Task: estimate the r2SCAN+rVV10 result for a (100)-oriented PtIrSi2 surface (Pmn21, #31) (3.5 Å thick film).
Answer: WF 4.82 eV

Task: estimate the PW91 result for a (10-10)-oriented hcp Ru surface (P63/mmc, #194) (9.3 Å thick film).
Answer: WF 4.81 eV
Measurements on it find a work function of 4.6 eV (single crystal, (10-10) face, recommended from several methods).

Task: estimate the r²SCAN result for a (110)-oriented NiPd2Co surface (Pmm2, #25) (8.5 Å thick film).
Answer: WF 4.92 eV

Task: estimate the PBE result for a (100)-oriented Pd2GeSi surface (Pmn21, #31) (3.5 Å thick film).
Answer: WF 4.85 eV

Task: estimate the LDA result for a (001)-oriented fcc La surface (10.3 Å thick film).
Answer: WF 2.95 eV
As measured, La (P63/mmc) has a work function of 3.5 eV (photoelectric measurement).

Q: What does r²SCAN give for a (010)-oriented NiPdSi2 surface (Pmn21, #31) (5.4 Å thick film)?
A: The WF is 5.01 eV.

Q: What does r²SCAN give for a (11-20)-oriented RuWAl surface (P3m1, #156) (7.1 Å thick film)?
A: The WF is 4.26 eV.

Q: What does PBE give for the (111) surface of VPt3 (Pm-3m) (11.3 Å film)?
A: The WF is 5.21 eV.

Q: What does PBE give for a (11-20)-oriented CoPtOSe surface (R3m, #160) (6.1 Å thick film)?
A: The WF is 4.79 eV.

Task: estimate the LDA result for a (11-20)-oriented PdBeF6 surface (R-3, #148) (7.2 Å thick film).
Answer: WF 9.42 eV

Q: What does r2SCAN+SOC give for a 2D slab of W2NbTaS8 (remark: doubtful)?
A: The WF is 6.07 eV.

Task: estimate the LDA result for the (010) surface of TaNbW2O8 (Cmmm) (7.0 Å film).
Answer: WF 5.49 eV

Task: estimate the MS2 result for a 2D slab of WTaS4.
Answer: WF 6.00 eV

Task: estimate the LDA result for a (10-10)-oriented Nb2Ta2BC surface (P-3m1, #164) (10.8 Å thick film).
Answer: WF 3.68 eV

Task: estimate the LDA result for the (100) surface of Ag2CuSn (Pmn21) (9.2 Å film).
Answer: WF 4.85 eV

Q: What does LDA give for a (10-10)-oriented WAs surface (P63mc, #186) (10.5 Å thick film)?
A: The WF is 4.65 eV.

Task: estimate the r²SCAN result for a (10-10)-oriented Pd2Si surface (P-62m, #189) (22.2 Å thick film).
Answer: WF 4.73 eV
When Pd2Si (P-62m) is measured, the work function is 5.1 eV (approximate mid-value of reported values).

Task: estimate the LDA result for the (110) surface of Co (Fm-3m) (7.5 Å film).
Answer: WF 4.73 eV
Experimentally, Co (fcc, Fm-3m) has a work function of 5 eV.

Task: estimate the PBE result for Br substituting for S in a sheet of SnS2 (1 in 24).
Answer: WF 5.27 eV

Q: What does PBEsol give for a (11-20)-oriented MoTiN2 surface (P-6m2, #187) (4.3 Å thick film)?
A: The WF is 3.91 eV.

Q: What does LDA give for a Bi-for-Se substitution (BiSe) (site 1 of 3) in a sheet of Ta2PdS3Se3 (1 out of 9) (remark: doubtful)?
A: The WF is 5.55 eV.

Task: estimate the rev-vdW-DF2 result for a sheet of C (R-3m) (4 layers) (remark: doubtful).
Answer: WF 4.44 eV
In the lab, C (graphene, P63/mmc) shows a work function of 4.6 eV (monolayer).

Q: What does LDA give for a (0001)-oriented Fe3Ge surface (P63/mmc, #194) (4.0 Å thick film)?
A: The WF is 5.09 eV.

Q: What does r2SCAN+rVV10 give for a (0001)-oriented Cd3Sc surface (P63/mmc, #194) (9.6 Å thick film)?
A: The WF is 4.05 eV.

Task: estimate the PBEsol result for a (11-20)-oriented EuGe2-type CaSi2 surface (11.6 Å thick film).
Answer: WF 3.96 eV

Task: estimate the PBEsol result for a (10-10)-oriented MoTaN2 surface (P-3m1, #164) (7.4 Å thick film).
Answer: WF 4.46 eV

Task: estimate the LDA result for a (111)-oriented NiSi2 surface (Fm-3m, #225) (12.4 Å thick film).
Answer: WF 4.69 eV
Measurements on NiSi2 (Fm-3m) find a work function of 5.03 eV.

Q: What does PBEsol give for a (100)-cut slab of Ag3Mg (approximately 8 Å thick, with Ca on the outermost Mg sites)?
A: The WF is 3.48 eV.

Task: estimate the PBE result for a (001)-oriented CuSr2O3 surface (Immm, #71) (6.3 Å thick film).
Answer: WF 1.98 eV

Task: estimate the LDA result for a (10-10) film of ZrN (about 8 Å thick, with Ta for the outermost Zr).
Answer: WF 4.04 eV

Q: What does PBEsol give for a (100)-oriented InSc2Y2N5 surface (C2/m, #12) (9.5 Å thick film)?
A: The WF is 3.44 eV.

Task: estimate the PBEsol result for a (010)-oriented MnRhS4 surface (P21/c, #14) (8.2 Å thick film).
Answer: WF 4.72 eV